First-principles data

- Hg1 Pb4 Se5 (R-3m): r2SCAN meta-GGA hole mass (harmonic mean over directions) 0.345 m_e
- Ca2Rh3Pt (R-3m), at 7.5 GPa: PET-OMat-S (machine-learned potential) volume 17.3 Å³/atom
- C1 La1 Si2 Ta2 (P4/mmm): r²SCAN+rVV10 (remark: doubtful: it includes the strain energy of another functional's geometry) formation energy -0.69 eV/atom
- BaAuSeF (P4/nmm): HSE06 hybrid DFT computed band gap 1.45 eV
- C10H4Br2N4S4 (P21/c), at 4 GPa: DFT-LDA volume 12.0 Å³/atom; vs measured: C10H4Br2N4S4 (P21/c) at ambient pressure: volume 15.41 Å³/atom (296 K, diffraction)
- Co1 Fe2 Ni1 (I4/mmm): vdW-DF2 volume 12.1 Å³/atom
- ferroelectric thiourea (CH4N2S): HSE06+D3 volume 10.9 Å³/atom
- Ag1 Ru1 (Pm-3m): RPA@r²SCAN (remark: doubtful: it includes the strain energy of another functional's geometry) formation energy 0.86 eV/atom
- Cu1 Mn1 Sc2 Si4 (Amm2), keeping the Sc2MnCuGa4 lattice: PBEsol+DMFT largest lasting moment of a d shell in the paramagnet 0.654 μB, largest instantaneous moment of a d shell 2.036 μB, mass enhancement of the quasiparticles 1.353
- Al1 Co1 Ru1 W1 (Pmmm): DFT (PBEsol) bulk modulus 252 GPa
- Al2 Ni1 Rh1 (Fm-3m): DFT (PBEsol) density of states within about 0.2 eV of the Fermi level 0.604 states/eV per atom, mean Fermi velocity 4.955 10⁵ m/s
- F6 Ge1 Li1 Rb1 (P312), biaxially strained by +3% in the (11-20) plane: r2SCAN meta-GGA volume 15.8 Å³/atom
- Mo3Mg (Pm-3n): DFT (PBEsol) formation energy 0.27 eV/atom
- Os1 Pd4 Sc5 (P4/mmm): SevenNet-l3i5 (machine-learned potential) (remark: without LO-TO splitting) highest zone-center phonon frequency 262 cm-1
- Mo1 Re1 S4 (P2_1/m): rev-vdW-DF2 formation energy -0.73 eV/atom
- C7H12Cl6N6O6 (C2): r²SCAN+D3(BJ) computed smallest direct gap 4.438 eV
- Cl6 Cu2 Mo1 (R-3), biaxially strained by +0.75% in the (0001) plane: r²SCAN+D3(BJ) net magnetic moment 0.22 μB/atom
- As2 Ba1 Hf1 (P6_3/mmc): DFT-LDA computed band gap 0.00 eV
- Cu2 In2 Mg1 S5 (Cc): MS1 (remark: doubtful: it includes the strain energy of another functional's geometry) energy relative to the Cm order -1.143 meV/atom
- Au1 Bi1 Sn1 (I4mm): BEEF-vdW density of states within about 0.2 eV of the Fermi level 0.441 states/eV per atom
- Cr1 Pt5 (P4/mmm): PET-OMat-S (machine-learned potential) volume 14.9 Å³/atom
- Cd1 Ga1 S1 Sb1 (R3m): HSE06 hybrid DFT lattice constant a 4.269 Å, lattice constant c 20.77 Å, density 5.104 g/cm³, mean distance to the nearest neighbour 2.480 Å
- Pd6 Sb1 Te2 (I4mm), pressurized to 2.5 GPa: r2SCAN meta-GGA lattice constant a 4.086 Å, lattice constant c 20.21 Å, density 9.996 g/cm³, mean distance to the nearest neighbour 2.686 Å, shortest distance from Pd to its first shell of neighbours 2.580 Å, longest distance from Pd to its first shell of neighbours 2.898 Å
- Ag1 O2 Rb5 Te1 (P4/mmm), keeping the Cs5AgO2Te lattice: MACE-MPA-0 (machine-learned potential) bulk modulus 9 GPa